* orthorhombic NbRuO₄ (space group No. 65): PET-OMat-S (machine-learned potential) lowest q = 0 optical phonon frequency ν_opt (minus sign if imaginary) -94.37 cm-1
* triclinic Mn₃Na₂O₇ (space group No. 2): PBE+U lattice constant a 6.824 Å, unit cell dimension b 6.836 Å, unit cell dimension c 7.694 Å [experiment: a = 6.604, b = 6.851, c = 7.527 Å (synchrotron powder XRD, on the paper's own axes)]
* TiHf₂S₃Se₃, 2D sheet, strained +2% along both in-plane axes: PBE lowest q = 0 optical phonon frequency ν_opt (minus sign if imaginary) 48.55 cm-1
* trigonal ordered Sn₀.₇₅Si₁.₂₅GeC (space group No. 156), under 7.5 GPa: PBEsol atomic volume 16.4 Å3/atom
* AlPSe4 (space group I222): PBEsol hole effective mass mh* harmonically averaged over directions 1.281 mₑ
* Hf3Ti2NbN6 (space group Amm2), +4.5% uniaxial strain along [100], other dimensions held: PBEsol mean nearest-neighbour (NN) spacing 2.146 Å, min. Ti–1NN distance 2.137 Å, maximum distance from Ti to its first-shell neighbors 2.304 Å
* monoclinic PtHfS₄ (space group No. 10): GW (G0W0@PBE) calculated lowest direct band-gap energy E_dir 1.655 eV
* rhombohedral Co₃FeS₈ (space group No. 148), (0001)-plane biaxial strain: +2%, cell clamped out of plane: PBE mean nearest-neighbour (NN) spacing 2.225 Å, min. S–1NN distance 2.125 Å, maximum distance from S to its first-shell neighbors 2.341 Å
* tetragonal Ti₂ZrPb₃O₉ (space group No. 99), (001) biaxial strain, ε = -1.5%: PBEsol lattice strain perpendicular to the (001) planes 3.522 %
* rhombohedral PbZnPAs (space group No. 160): WC calculated energy gap 0.00 eV
* rhombohedral ordered Mg₀.₅Cd₀.₅SnO₃ (space group No. 146), (112̄0) biaxial strain, ε = +1.5%: SevenNet-l3i5+D3(BJ) (machine-learned potential) atomic volume 12.5 Å3/atom
* trigonal CuAgPdSb (space group No. 156): PBEsol ΔHf 0.10 eV per atom
* tetragonal Al₂BiLaO₆ (space group No. 132): PBEsol electron band mass 0.46 mₑ
* AgFeSiO4 (space group Pnma): PBE+U ΔHf -1.98 eV per atom
* monoclinic Ni₄HfSrSi₄ (space group No. 12), (010) biaxial strain, ε = -1.5%: PBEsol atomic volume 14.2 Å3/atom
* tetragonal Nb₂SiC (space group No. 123), (001) biaxial strain, ε = +2%: PBE atomic volume 14.6 Å3/atom
* cubic TiBaO₃, (111)-plane biaxial strain: -3%, cell clamped out of plane: rigid-ion Morse (force field) E(ε) − E(0) 32.48 meV per atom, direction-averaged in-plane stress σip (positive for tension) -14.56 GPa
* monoclinic In₃As₂Sb (space group No. 8), Cm ordering, 50% unlike pairs: AM05 (remark: doubtful: it includes the strain energy of another functional's geometry) ΔHf -0.15 eV per atom
* ZnCdSi2O6 (space group Cm), +0.75% biaxial strain in the (010) plane: PBEsol maximum distance from Zn to its first-shell neighbors 1.990 Å, lattice strain perpendicular to the (010) planes -0.461 %
* Ca2WMoO8 (space group C2): PET-MAD-S 1.6+D3(BJ) (machine-learned potential) B0 78 GPa
* Cd2ZnS3 (space group I-4m2), +1.5% biaxial strain in the (001) plane: HSE06@PBE calculated lowest direct band-gap energy E_dir 2.196 eV
* ZrSSe, 2D sheet: SevenNet-l3i5 (machine-learned potential) ΔHf -1.42 eV per atom
* rhombohedral ordered In₁.₅Ga₀.₅O₃ (space group No. 146), (0001) biaxial strain, ε = -0.75%: PBEsol lattice constant a 5.339 Å, unit cell dimension c 14.30 Å, crystallographic density Dx 7.200 g cm⁻³, mean nearest-neighbour (NN) spacing 2.040 Å, min. O–1NN distance 1.965 Å, maximum distance from O to its first-shell neighbors 2.264 Å
* rhombohedral ordered Ge₀.₂₅Si₀.₇₅ (space group No. 160), (0001) biaxial strain, ε = -3%: PBE lattice strain perpendicular to the (0001) planes 1.284 %